How well do first-principles methods describe C4H14F6N8S2Si (P-1)?

Volume: calculated: r2SCAN+rVV10 9.46 Å³/atom | expt.: 9.86 Å³/atom (100 K, diffraction)